First-principles data

Task: estimate the LAK result for orthorhombic TaWMo₄ (space group Cmme) (2 + 2 superlattice) (remark: doubtful: it includes the strain energy of another functional's geometry).
Answer: ΔEf -0.02 eV per atom

Task: estimate the PBE+D3(BJ)-ATM result for a 2D sheet of MoSTe (two layers, parallel, Te over a hollow) (remark: doubtful).
Answer: electron affinity χ 5.81 eV

Q: What does r²SCAN+rVV10 give for monoclinic SnGe₃S₂TeSe (space group Pm) (2 + 2 superlattice) (remark: doubtful)?
A: The electron effective mass is 0.31 m₀.

Task: estimate the PBE+D3(BJ) result for 2H-tungsten(IV) selenide.
Answer: volume 19.8 A^3/atom
Experimentally, it has a volume of 20.26 Å³/atom (diffraction).